Calculated properties

rock salt LaTe [Fm-3m], -3% biaxial strain parallel to (111)
functional: PBE
average volume per atom: 33.9 Å³ per atom
measured: unstrained LaTe (Fm-3m): volume = 32.91 Å³/atom (diffraction)

AlAs, pressure: 2 GPa
functional: PBE+D3
average volume per atom: 22.5 Å³ per atom
measured: AlAs (F-43m) at ambient pressure: volume = 22.67 Å³/atom (diffraction)

tetragonal Sr2SO [P4/mmm]
functional: PET-OMAD-S+D3(BJ) (machine-learned potential)
average volume per atom: 21.6 Å³ per atom

rock-salt KBr [Fm-3m]
functional: rSCAN
average volume per atom: 35.6 Å³ per atom
measured: volume = 35.94 Å³/atom (diffraction)

antifluorite Li2S, +1.2% biaxial strain parallel to (111)
functional: SevenNet-0 (machine-learned potential)
average volume per atom: 15.9 Å³ per atom
measured: unstrained Li2S (Fm-3m): volume = 15.62 Å³/atom (diffraction)

rhombohedral CdCl2 [R-3m]
functional: PET-OMat-S+D3(BJ) (machine-learned potential)
average volume per atom: 25.2 Å³ per atom
measured: volume = 24.94 Å³/atom (diffraction)

rhombohedral GeTe, +1% biaxial strain parallel to (11-20)
functional: PBEsol
average volume per atom: 26.6 Å³ per atom
measured: unstrained GeTe (Fm-3m): volume = 26.81 Å³/atom (diffraction)

tetragonal TiIn2 [I4/mmm]
functional: PBEsol
average volume per atom: 20.6 Å³ per atom

monoclinic B2NP [Cm], uniaxial [010] strain of +1.5%
functional: r2SCAN+D3(BJ)
average volume per atom: 9.7 Å³ per atom

AlB2-type MgB2, uniaxial [0001] strain of +1.6%
functional: PBEsol
average volume per atom: 9.6 Å³ per atom
measured: unstrained MgB2 (P6/mmm): volume = 9.68 Å³/atom (diffraction)

Cu
functional: ADP (force field)
average volume per atom: 11.8 Å³ per atom
measured: volume = 11.58 Å³/atom (diffraction)

MgMoN2 [P63/mmc], at 4 GPa
functional: PET-OMat-S (machine-learned potential)
average volume per atom: 9.6 Å³ per atom
measured: MgMoN2 (P63/mmc) at ambient pressure: volume = 9.68 Å³/atom (298 K, diffraction)